First-principles data

We ran PBEsol on Pd3 Rb2 Se4 (Fddd, no. 70) and found that its lattice constant a is 6.347 Å, its lattice constant b is 11.07 Å, its c is 26.92 Å, its crystal density is 5.659 g/cm^3, its mean nearest-neighbour (NN) spacing is 2.708 Å and its shortest nearest-neighbor distance is 2.453 Å. Experiment gives it a = 6.353, b = 11.076, c = 27.092 Å (powder X-ray diffraction, on the paper's own axes). When C1 N3 Ti2 Zr2 (R3m, no. 160) is calculated with r2SCAN, the lattice constant a is 3.150 Å and the c is 30.78 Å. We ran PBE on hcp Li (P63/mmc, no. 194) (remark: doubtful: the k-mesh, or the interpolation on it, may be too coarse) and found that its lattice constant a is 3.034 Å, its c is 5.080 Å, its mean nearest-neighbour (NN) spacing is 3.034 Å and its shortest nearest-neighbor distance is 3.034 Å. When it is measured, a = 3.09 Å (hcp, 78 K). We ran PBEsol on a Mo substitutional on In in Ga1 In1 O3 (R3c, no. 161) (x_Mo = 25%) and found that its lattice constant a is 5.255 Å, its c is 13.80 Å, its mean dopant–neighbour distance over the 6 closest atoms is 2.097 Å and its relative change in volume per atom is 0.027 %.